DFT results

Crystal & Space group & System & Functional & Remark & Result & expt. \\
\hline
WSSe & R3m & two-dimensional crystal, number of layers: 2 & LDA & doubtful & electron affinity (EA) 3.55 eV & - \\
scandium bismuth iron oxide (ScBi$_{2}$FeO$_{6}$) & R3 & - & r2SCAN & not the ground state & largest local spin magnetic moment μ$_{spin}$ 3.856 μB & - \\
WMo$_{3}$Se$_{2}$Te$_{6}$ & Pmm2 & neutral $\mathrm{V_{Se}}$, 24-atom simulation cell, with respect to the elemental phases & rev-vdW-DF2 & - & E$_{f}$ 3.31 eV & - \\
HgZnSeTe & R3m & $\mathrm{In_{Hg}}$, 1 out of 7 & SevenNet-0 (machine-learned potential) & - & substitution energy E$_{sub}$ -0.66 eV & - \\
Hf$_{2}$VS$_{3}$Te$_{3}$ & Cm & two-dimensional crystal, number of layers: 2 & LDA & doubtful & vacuum work function 5.38 eV & - \\
rock-salt HfN & Fm-3m & - & WC & - & DOS within ~0.4 eV of E$_{F}$ 0.293 states/eV per atom & - \\
Ga$_{2}$SeS & - & neutral $\mathrm{V_{Se}}$ in a sheet, periodic cell with 36 atoms & PBE & doubtful & IP 5.79 eV & - \\
Ag2PbSiS4 & Aem2 & - & PBEsol & - & enthalpy of formation -0.30 eV per atom & - \\
yttrium indium oxide (YInO$_{3}$) & R32 & neutral $\mathrm{V_{In}}$, periodic cell with 30 atoms & TPSS & - & net magnetic moment of the simulation cell (spin only) 3 μB; largest local spin magnetic moment μ$_{spin}$ 0.449 μB & - \\
MoWS$_{3}$Se & P3m1 & neutral $\mathrm{W_{Mo}}$ (next to 6 S), periodic cell with 36 atoms & HSE06@PBE & - & calculated largest eigenvalue gap in the neighborhood of the Fermi level 1.204 eV; calculated occupied-unoccupied gap 1.204 eV & - \\
intermetallic AgAl$_{6}$ & C2/m & - & AM05 & - & DOS within ~0.4 eV of E$_{F}$ 0.390 states/eV per atom & - \\
zirconium titanium nitride (ZrTiN$_{2}$) & P4/mmm & $\mathrm{Hf_{Zr}}$, 12.5% Hf-doped & PBE & - & DOS within ~0.4 eV of E$_{F}$ 0.396 states/eV per atom & - \\
SnGe$_{2}$SiO$_{8}$ & C2 & $\mathrm{Bi_{Ge}}$, 1 out of 4 & PBEsol & - & unit cell dimension a 7.123 Å; cell length b 7.116 Å; lattice parameter c 7.702 Å; mean distance between the dopant and its 4 nearest neighbours 2.119 Å; relative change in volume per atom 6.068 % & - \\
intermetallic ScRu & - & (110)-oriented slab, ≈9 Å thick, Sc → Ti substitution at the outermost Sc sites & PBE & - & mean nearest-neighbour distance 2.611 Å; vertical height h between the lowest and highest atoms 6.559 Å; distance from a substituted site to the nearest host atom in the film 2.538 Å & - \\
titanium zirconium oxide (Ti$_{3}$ZrO$_{8}$) & P$\bar{4}$2m & - & MS2 & - & enthalpy of formation -3.23 eV per atom & - \\
platinum palladium germanide (PtPdGe$_{2}$) & Pmn2$_{1}$ & (100)-oriented surface, film thickness 7.3 Å & AM05 & - & vacuum work function 4.46 eV & - \\
YTaO4 & P21/c & - & SevenNet-0+D3(BJ) (machine-learned potential) & - & enthalpy of formation -3.28 eV per atom & YTaO4 (M' monoclinic, P2/c): formation enthalpy = -2067 kJ/mol, or -3.571 eV/atom (powder, 298 K, oxide melt solution calorimetry with literature oxide enthalpies) \\
HfMoCN & P3 & $\mathrm{W_{Mo}}$ (6-fold site), 1 out of 9 & RPBE & - & DOS within ~0.4 eV of E$_{F}$ 0.307 states/eV per atom & - \\
HfTiO4 & Pc & - & PBE+rVV10L & - & volume 10.9 Å^3/atom & - \\
Mg$_{2}$PCl & P3m1 & - & TPSS & doubtful: it includes the strain energy of another functional's geometry & enthalpy of formation -1.14 eV per atom & - \\
GaBNP & P$\bar{6}$m2 & $\mathrm{O_{N}}$, 1 out of 9 & PBE+D3(BJ) & - & calculated occupied-unoccupied gap 0.000 eV & - \\
Pb2SSe & Pmn21 & - & PET-OMAD-S (machine-learned potential) & doubtful & enthalpy of formation -0.53 eV per atom & - \\
intermetallic TiNbCu$_{4}$ & Amm2 & (110)-oriented surface, film thickness 5.7 Å & PBEsol & - & vacuum work function 4.03 eV & - \\
thortveitite-type Cd$_{2}$As$_{2}$O$_{7}$ & C2/m & (110)-oriented surface, film thickness 16.4 Å & r2SCAN+rVV10 & - & calculated lowest direct bandgap 2.709 eV & - \\
Cs$_{4}$Na$_{3}$LiSi$_{2}$O$_{8}$ & P1 & - & PBE & - & mass density 4.001 g cm⁻³; mean nearest-neighbour distance 2.074 Å; unit cell dimension a 6.132 Å; cell length b 6.269 Å; lattice parameter c 8.866 Å; average distance from Li to its 4 nearest neighbors 2.104 Å & - \\
Ga$_{2}$AlN$_{2}$As & P3m1 & $\mathrm{Mg_{Al}}$, 1 out of 4 & PBE & doubtful: it includes the strain energy of another functional's geometry & substitution energy E$_{sub}$ -0.52 eV & - \\
T2-MgAl$_{2}$C$_{2}$ & P$\bar{3}$m1 & $\mathrm{P_{C}}$, 16.7% P-doped & PBEsol & - & unit cell dimension a 3.468 Å; lattice parameter c 5.959 Å; mean distance between the dopant and its 4 nearest neighbours 2.386 Å; relative change in volume per atom 9.036 % & - \\
TaWGe$_{2}$Si$_{2}$ & Amm2 & - & r2SCAN & doubtful: it includes the strain energy of another functional's geometry & enthalpy of formation -0.16 eV per atom & - \\
MoSeTe & R3m & - & r2SCAN & - & directional harmonic mean hole mass ⟨1/m$_{h}$*⟩⁻¹ 0.985 m0 & - \\
Mo$_{2}$SSe$_{3}$ & P3m1 & $\mathrm{Cl_{S}}$, 1 out of 4 & r2SCAN+D3(BJ) & - & unit cell dimension a 3.279 Å; lattice parameter c 12.82 Å; mean distance between the dopant and its 3 nearest neighbours 2.527 Å; relative change in volume per atom 0.636 % & - \\
W$_{3}$S$_{5}$Te & Cm & two-dimensional crystal, number of layers: 2 & PBE+D3(BJ) & doubtful & IP 4.30 eV & - \\
CdZnNbVO$_{7}$ & P1 & - & PBE & doubtful: the cell and its end members may not have kept one structure & alloy formation enthalpy from the C2 parent compounds CdZnV$_{2}$O$_{7}$ and CdZnNb$_{2}$O$_{7}$ -11.18 meV/atom & - \\